Calculated properties

Task: estimate the DFT (PBE) result for ZnLi in Fd-3m, no. 227.
Answer: volume 14.7 Å³/atom
In the lab, it shows a volume of 15.14 Å³/atom (diffraction).

Task: estimate the r²SCAN+rVV10 result for Mo<sub>3</sub>TiS<sub>4</sub>Se<sub>4</sub> in Pmm2, no. 25 ((010) biaxial strain, ε = +1%).
Answer: volume 19.9 Å³/atom